{"formula": "zinc-blende aluminium phosphide", "sg": "F-43m", "observed": "smallest direct gap 3.6 eV (298 K)", "xc": "DFT (LDA)", "calculated smallest direct gap [eV]": 3.247}
{"formula": "Cu2CdWO4", "sg": "I4mm", "xc": "DFT-PBEsol", "calculated smallest direct gap [eV]": 0.508}
{"formula": "Pb2HfSnO6", "sg": "P4/mmm", "xc": "DFT-r2SCAN", "calculated smallest direct gap [eV]": 3.009}
{"formula": "chalcopyrite magnesium silicon phosphide", "sg": "I-42d", "observed": "band gap 2.03 eV (chalcopyrite, 298 K, pseudodirect, E perpendicular to c, photoconductivity)", "xc": "mBJ", "calculated smallest direct gap [eV]": 2.164}
{"formula": "GeBi2Sb2Te7", "sg": "P3m1", "xc": "DFT (LDA)", "calculated smallest direct gap [eV]": 0.209}
{"formula": "CdI2-type tin(IV) selenide", "case": "uniaxial [11-20] strain of +2.25%, laterally clamped", "observed": "unstrained SnSe2 (CdI2 type (C6), P-3m1): smallest direct gap 1.62 eV (direct transition, optical absorption)", "xc": "revPBE+D3(BJ)", "remark": "doubtful: the gap is so narrow that the bands may be crossed or inverted", "calculated smallest direct gap [eV]": 0.414}
{"formula": "ordered MgS0.6Se0.2Te0.2", "sg": "Imm2", "xc": "SCAN", "calculated smallest direct gap [eV]": 2.592}
{"formula": "ScTaO4", "sg": "Cmc21", "xc": "mBJ", "calculated smallest direct gap [eV]": 4.846}
{"formula": "rhombohedral lanthanum orthoferrite", "sg": "R-3c", "case": "alternating spin-up and spin-down (0001) planes", "xc": "DFT-PBE", "calculated smallest direct gap [eV]": 0.723}
{"formula": "chalcopyrite copper gallium selenide", "sg": "I-42d", "observed": "band gap 1.68 eV (chalcopyrite)", "xc": "HSEsol", "calculated smallest direct gap [eV]": 1.263}
{"formula": "AsGaSe2Te", "sg": "Cm", "case": "with the lattice vectors of SbGaSe2Te", "xc": "HSE06+D3(BJ)", "calculated smallest direct gap [eV]": 0.620}
{"formula": "Cd3Be3S5Se", "sg": "P3m1", "case": "+2% uniaxial strain along [0001], other dimensions held", "xc": "HSE06@PBE", "calculated smallest direct gap [eV]": 2.404}
{"formula": "K2PtBr4", "sg": "P4/mmm", "xc": "DFT-r2SCAN", "calculated smallest direct gap [eV]": 1.719}
{"formula": "perovskite barium tin oxide", "case": "ε_biax = +2.4% in the (110) plane", "observed": "unstrained BaSnO3 (Pm-3m): smallest direct gap 3.5 eV (single crystal, onset of direct absorption, approximate, ellipsometry)", "xc": "DFT-HSE06", "calculated smallest direct gap [eV]": 1.873}
{"formula": "ordered W0.5Mo0.5SSe", "sg": "Pm", "case": "ε_biax = +2% in the (001) plane", "observed": "W0.5Mo0.5SSe (alloy, P63/mmc): optical gap 1.74 eV (nanostructure, UV-Vis absorbance)", "xc": "DFT (LDA)", "calculated smallest direct gap [eV]": 1.112}
{"formula": "ordered Mg0.5Zn0.5O", "sg": "R3m", "case": "biaxially strained by +1.5% in the (0001) plane, cell otherwise fixed", "observed": "Mg0.5Zn0.5O (alloy, P63mc): band gap 4.5 eV (film)", "xc": "GW (G₀W₀@PBEsol)", "calculated smallest direct gap [eV]": 3.120}
{"formula": "scandium disilicate", "sg": "P2_1/m", "xc": "DFT-HSE06", "calculated smallest direct gap [eV]": 6.596}
{"formula": "HfSnO4", "sg": "Cmmm", "case": "uniaxial [001] strain of +1%, laterally clamped", "xc": "PBE0@PBE", "calculated smallest direct gap [eV]": 4.538}
{"formula": "CdI2-type MgBr2", "sg": "P-3m1", "observed": "band gap 8.2 eV", "xc": "GW (G₀W₀@PBE)", "calculated smallest direct gap [eV]": 6.436}
{"formula": "caesium oxide", "sg": "R-3m", "case": "uniaxial [1-100] strain of +3%, laterally clamped", "observed": "unstrained Cs2O (R-3m): smallest direct gap 2.2 eV (powder, 4.2 K, optical absorption)", "xc": "HSE06@PBE", "calculated smallest direct gap [eV]": 2.267}
{"formula": "YYbAl2O6", "sg": "P-3m1", "xc": "PBE0", "remark": "4f levels left out", "calculated smallest direct gap [eV]": 6.505}
{"formula": "YSc2Al3N6", "sg": "C2/m", "xc": "DFT-r2SCAN", "calculated smallest direct gap [eV]": 2.267}
{"formula": "lanthanum yttrium oxide", "sg": "P-3m1", "case": "ε_biax = +3.6% in the (0001) plane", "xc": "GW (G₀W₀@PBE)", "calculated smallest direct gap [eV]": 5.322}
{"formula": "GeSiN2O", "sg": "P2_1", "case": "ε_biax = -1.5% in the (100) plane", "xc": "HSE06@PBE", "calculated smallest direct gap [eV]": 5.366}